First-principles data

HSE gives MoAsF6 in No. 148 a largest on-site spin moment of 2.625 μ_B and a median optical transition energy E_med of 10.08 eV.
WC gives gadolinium fluoride in No. 176 a largest on-site spin moment of 6.923 μ_B.
Experiment gives unstrained MnCu2GeS4 (Pmn21) an ordered moment of 4.3 μB (for Mn, neutron diffraction). sX-LDA gives MnCu2GeS4 in No. 121 (+2% equibiaxial strain in (001)) a largest on-site spin moment of 4.666 μ_B.
Experimentally, CuV2O6 (triclinic, P-1) has an ordered moment of 0.72 μB (for Cu, 0 K, powder neutron diffraction with NMR extrapolation). GGA-PBEsol gives CuV2O6 in Amm2 a largest on-site spin moment of 0.594 μ_B.
PBE0 gives CrTlO2Cl2 in No. 25 (ferromagnetic (100) sheets with alternating magnetization) a largest on-site spin moment of 2.655 μ_B.
r²SCAN gives ScCr2AlO6 in R3 (+0.8% uniaxial strain along [0001]) a largest on-site spin moment of 2.594 μ_B, a μ_orb of the most magnetic element of -0.022 μ_B, an energy relative to the unstrained structure of 0.523 meV/atom and a longitudinal stress in uniaxial tension (+) or compression (−) of 2.129 GPa.
Experiment gives unstrained V2O3 (R-3c) an ordered moment of 1.2 μB (for V). HSE gives karelianite (vanadium sesquioxide) (+3.38% shear deformation between [0001] and [11-20]) a largest on-site spin moment of 1.896 μ_B.
vdW-DF gives MnSeSN3Cl2 in No. 2 a largest on-site spin moment of 2.198 μ_B.
HSE gives Eu2CN2O2 in P-3m1 a largest on-site spin moment of 5.904 μ_B.
PBEsol+SOC gives HfTiMoCo in P4mm (remark: doubtful) a largest on-site spin moment of 0.397 μ_B.
GGA-PBEsol gives orthorhombic perovskite VScO3 a largest on-site spin moment of 1.506 μ_B.
rVV10 gives half-Heusler CoVSb (noncoplanar tetrahedral spin state) a largest on-site spin moment of 1.001 μ_B and an energy with respect to the calculation started from parallel spins of 42.92 meV per V atom.
MS2 gives vanadium triiodide in No. 12 a largest on-site spin moment of 1.911 μ_B.
B3LYP predicts that HoNaRbKF6 in No. 131 has a largest on-site spin moment of 3.913 μ_B.
r²SCAN predicts that CuFeAg2P2O8 in No. 81 (uniaxial strain ∥ [001]: +3%) has a largest on-site spin moment of 3.633 μ_B, an energy relative to the unstrained structure of 0.423 meV/atom and a longitudinal stress in uniaxial tension (+) or compression (−) of 0.299 GPa.
PBEsol+U gives SrCrO2 in P4/mmm (+2% biaxial strain in the (100) plane) (remark: doubtful: the result may have an error that comes from the set-up or the analysis) a largest on-site spin moment of 2.913 μ_B.
BEEF-vdW gives TiVPtS6 in Cm (-3% biaxial strain in the (010) plane) a largest on-site spin moment of 1.024 μ_B, an energy relative to the unstrained structure of 8.550 meV/atom and an average in-plane stress (tensile positive) of -2.163 GPa.
PBEsol+U gives a 2D sheet of neptunium triiodide a largest on-site spin moment of 3.848 μ_B.
r²SCAN predicts that PtVHfS6 in No. 8 has a largest on-site spin moment of 1.192 μ_B.
HSE06+D3(BJ) predicts that V3SnS5Te3 in No. 156 has a largest on-site spin moment of 1.426 μ_B.
HSE predicts that Pb2ZnFeO6 in No. 146 (uniaxial strain ∥ [0001]: +1.5%) has a largest on-site spin moment of 4.147 μ_B.
HSE gives RhIrSrO6 in No. 149 (remark: doubtful: the run may have ended in a false, metastable or unconverged electronic or spin state) a largest on-site spin moment of 1.320 μ_B.
HSE gives MnAg2GeSe4 in No. 121 a largest on-site spin moment of 4.574 μ_B.
optB88-vdW gives cobalt pyrophosphate in No. 14 a largest on-site spin moment of 2.613 μ_B.
AM05 gives Pd2Pt3Fe2 in No. 12 (spin spiral with a rotation angle of 120°) a largest on-site spin moment of 2.798 μ_B and an energy relative to the FM-initialized state of 168.9 meV per Fe atom.
r²SCAN predicts that HMnOF in Cmc21 has a largest on-site spin moment of 4.567 μ_B.
rMS-RPBEl predicts that OsS2I12 in No. 12 has a largest on-site spin moment of 1.244 μ_B.
HSE gives NiBa3O4 in No. 167 (uniaxial strain ∥ [0001]: +2%) a largest on-site spin moment of 1.484 μ_B.
HSE03 predicts that Co2CrGaO6 in R3 (+0.8% biaxial strain in the (0001) plane) has a largest on-site spin moment of 2.823 μ_B and a median optical transition energy E_med of 4.333 eV.
LDA gives BiMnLi in No. 129 a largest on-site spin moment of 3.634 μ_B.
N12 gives AlCoMn2 in No. 216 (-1.5% equibiaxial strain in (110)) (remark: doubtful) a largest on-site spin moment of 2.053 μ_B, an energy relative to the unstrained structure of 7.445 meV/atom and an average in-plane stress (tensile positive) of -7.167 GPa.
LDA gives Mg4ZrTaFe2Rh8 in I4/mmm a largest on-site spin moment of 3.126 μ_B.